DFT results

NaCuO (I4/mmm)
functional: the RPA on the volume (on PBEsol's orbitals)
volume by the RPA: 15.35 Å³ per atom
expt.: volume 15.27 Å³/atom (diffraction)

fluorite-type AuIn2
functional: r²SCAN
density: 9.99 g/cm³
energy above competing phases: -60 meV/atom
cohesive energy: 3.05 eV/atom
states at Fermi level: 0.33 per eV per atom
expt.: density 10.3 g/cm³